First-principles data

- Mg2Co2Ta2O9 (P-3c1): r2SCAN net magnetization 0.40 μ_B/atom
- Cs2Ni3P2I2 (Fmm2), -0.5% biaxial strain in the (100) plane: LDA calculated smallest direct gap 1.268 eV
- ordered Ba0.5Sr0.5NbO3 (P4/mmm): PBE density of states within about 0.2 eV of the Fermi energy 0.264 states/eV per atom
- dicopper oxide (R-3m), +1.2% uniaxial strain along [1-100]: PET-OMAD-S (machine-learned potential) (remark: without LO-TO splitting) top zone-centre optical mode 710 1/cm [observed: unstrained Cu2O (Pn-3m): highest zone-centre phonon 79 meV (Γ4- (Γ15-) mode)]
- Zn3SSeTe (P3m1): PET-OMat-S (machine-learned potential) C44 21.86 GPa, Hill-averaged Poisson ratio 0.290, longitudinal sound velocity vl (polycrystalline) 4.199 km/s, S-wave velocity of the polycrystalline material 2.283 km/s, elastic Debye temperature θD 261.4 K
- 1T-hafnium disulphide: HSE06@PBE calculated electronic band gap 1.75 eV [observed: band gap 1.96 eV (indirect)]
- FeSbI (Pmn21): PBEsol lowest q = 0 optical phonon frequency ν_opt (minus sign if imaginary) 108.3 1/cm
- ScSb3Te6, freestanding sheet: BLYP (remark: doubtful) VBM depth below vacuum 4.85 eV
- Ge2SbS2I3 (Cmcm), at 2 GPa: PBEsol calculated smallest direct gap 0.678 eV
- HgZn5Te6 (Cm): PBEsol hole effective mass mh* harmonically averaged over directions 0.151 m0
- K4LiGaF8 (C2/m): HSE06@PBE calculated electronic band gap 6.89 eV
- ordered Sr0.5Ca0.5SnO3 (P4/mmm): PBEsol volume 13.2 A^3/atom
- 2H-NbSe2 (P63/mmc), +1% biaxial strain in the (0001) plane: GFN1-xTB (tight binding) (remark: doubtful: it relaxed to a cell whose proportions differ from the given one's by over 8%) volume 17.7 A^3/atom [observed: unstrained NbSe2 (P63/mmc): volume 21.44 Å³/atom (diffraction)]
- LaBiSc2O6 (P-3m1): PBEsol hole effective mass mh* harmonically averaged over directions 1.557 m0
- Li4SrN2 (I41/amd), -1.5% biaxial strain in the (001) plane, other dimensions held: PBEsol effective mass of electrons 0.28 m0
- MgSnO2 (P21/m), +0.5% uniaxial strain along [010]: LAK effective mass of electrons 0.68 m0